compound	space group	experiment	method	remark	result
HfSeTe	P3m1	-	PET-MAD-S 1.6 (machine-learned potential)	doubtful: it includes the strain energy of another functional's geometry	ΔHf -1.25 eV per atom
Li8PbO6	R-3	volume = 9.24 Å³/atom (diffraction)	DFT (PBE)	-	volume per atom 9.8 A^3/atom